DFT results

C16H8F6O6S2 (space group P-1), at 3 GPa by RS-DDH -> calculated Eg^dir 3.869 eV
AgHg₂GaSe₃S (space group Cm) by HSE06 -> calculated Eg^dir 0.748 eV
GeBi₆Te₁₀ (space group R3̄m), (0001)-plane biaxial strain: -3.6%, cell clamped out of plane by rev-vdW-DF2 -> calculated Eg^dir 0.409 eV
NaScTe₂ (space group P6₃/mmc) by RS-DDH -> calculated Eg^dir 1.889 eV
Ag₂GeS₃ (space group Cmc2₁), uniaxial strain ∥ [010]: -2.4% by HSE06 -> calculated Eg^dir 1.890 eV, elastic strain energy 2.037 meV atom⁻¹, uniaxial stress σ (positive in tension) -1.150 GPa [observed: unstrained Ag2GeS3 (Cmc21): smallest direct gap = 2.13 eV (powder, UV-vis diffuse reflectance)]
PbSrTi₂O₆ (space group P4/mmm), at 6 GPa by PBEsol0 -> calculated Eg^dir 4.089 eV
SiBr₄ (space group C2/c), at 8 GPa by mBEEF -> calculated Eg^dir 4.923 eV
BaSrP2O6 (space group Cm) by HSE06 -> calculated Eg^dir 1.673 eV
C₅₂H₃₂N₆ (space group P1̄) by DD-RSH-CAM -> calculated Eg^dir 3.628 eV
ordered ZnS₀.₅Te₀.₅ (space group I4̄2d) by HSE06 -> calculated Eg^dir 2.422 eV, hole effective mass (harmonic mean over directions) 0.376 m_e
Mg2PbZn2Te5 (space group I-4m2) by PBEsol -> calculated Eg^dir 1.452 eV
OsO₄ (space group I4̄2m), at 2 GPa by LDA -> calculated Eg^dir 3.439 eV
AgAlS₂ (space group R3̄m) by HSE06 -> calculated Eg^dir 3.203 eV, hole effective mass (harmonic mean over directions) 0.624 m_e [observed: AgAlS2 (chalcopyrite, I-42d): band gap = 3.13 eV]
GaB₄As₃PSb (space group P1), at 6 GPa by r2SCAN0 -> calculated Eg^dir 3.188 eV
CuBiO2 (space group Immm) by PBE0 -> calculated Eg^dir 2.368 eV
Ag₃AsS₄ (space group Pmn2₁) by PBEsol+D3(BJ) -> calculated Eg^dir 0.391 eV